Computed values

r2SCAN+rVV10 run on OsO2F (Cc) finished: atomic volume = 11.7 Å³/atom
r2SCAN+U run on zinc-blende MgO finished: atomic volume = 11.9 Å³/atom [experiment: MgO (Fm-3m): volume 9.35 Å³/atom (300 K, diffraction)]
r²SCAN run on hR24-WB3 (R-3m, rhombohedral) finished: atomic volume = 9.1 Å³/atom
r²SCAN run on Eu2CH2 (P-3m1, trigonal) finished: atomic volume = 15.9 Å³/atom
r2SCAN+rVV10 run on CuAlP2Se6 (P31c, trigonal) finished: atomic volume = 23.1 Å³/atom
PBE+U run on Mn7O8 (I4/mmm, tetragonal) finished: atomic volume = 11.7 Å³/atom
r²SCAN run on Sr2ScNbO6 (I4/m, tetragonal) finished: atomic volume = 13.1 Å³/atom
r2SCAN+U run on V2OF5 (C2, monoclinic) finished: atomic volume = 12.4 Å³/atom